Computed values

| Compound | Symmetry | System | Theory | Remark | Result | experimental value |
|---|---|---|---|---|---|---|
| (11-20) hexagonal Nb4AuSiC2 surface | P-6m2, #187 | 6.3 Å thick film | HSEsol | - | N(E) within ~0.2 eV of EF 0.350 states/eV per atom | - |
| FeAlGe | P4/nmm | (001) surface, 21.9 Å film | mTASK | - | N(E) within ~0.2 eV of EF 0.475 states/eV per atom | - |
| VPd2 | Immm | - | HISS | - | N(E) within ~0.2 eV of EF 0.605 states/eV per atom; Fermi velocity averaged over the Fermi surface 5.539 10⁵ m/s | - |
| Mn3Pt2Ni5 | Pmmm | (110) surface, 6.3 Å film | HSE03 | - | N(E) within ~0.2 eV of EF 0.316 states/eV per atom; spin polarization around the Fermi energy -13.82 %; largest local spin magnetic moment μ_spin 4.248 μB | - |
| monoclinic CoCu4Al5 | C2/m, #12 | - | r2SCAN+rVV10 | - | N(E) within ~0.2 eV of EF 0.317 states/eV per atom | - |
| (100) tetragonal CaCo2Si2 surface | I4/mmm, #139 | 9.6 Å thick film | HSE | - | N(E) within ~0.2 eV of EF 0.332 states/eV per atom | - |
| tetragonal BaMn2Bi2 | I4/mmm, #139 | - | GGA-PBEsol | not the ground state | N(E) within ~0.2 eV of EF 0.941 states/eV per atom; spin polarization around the Fermi energy -46.68 %; largest local spin magnetic moment μ_spin 3.814 μB | ordered moment 3.83 μB (ThCr2Si2-type, single crystal, for Mn, 4 K, single-crystal neutron diffraction) |
| (110) tetragonal La4YSe5 surface | I4/mmm, #139 | 6.0 Å thick film | HSE | - | N(E) within ~0.2 eV of EF 0.316 states/eV per atom | - |
| (001) monoclinic Ti2Nb3N5 surface | C2/m, #12 | 9.7 Å thick film | GGA-PBEsol | - | N(E) within ~0.2 eV of EF 0.386 states/eV per atom | - |
| TiRu2Ni3Al4 | P4mm | - | GGA-PBEsol | - | N(E) within ~0.2 eV of EF 0.556 states/eV per atom; Hill shear modulus 95.00 GPa; polycrystalline Young's modulus (Hill) 244.2 GPa; C11 290.7 GPa; C12 135.7 GPa; C13 142.8 GPa | - |
| (101) tetragonal Mn8Co surface | I4/mmm, #139 | 9.4 Å thick film | GGA-PBEsol | doubtful | N(E) within ~0.2 eV of EF 1.374 states/eV per atom; spin polarization around the Fermi energy 1.03 %; largest local spin magnetic moment μ_spin 2.734 μB | - |
| V9W | P21/m | (010) surface, 4.2 Å film | r2SCAN+SOC | - | N(E) within ~0.2 eV of EF 1.577 states/eV per atom | - |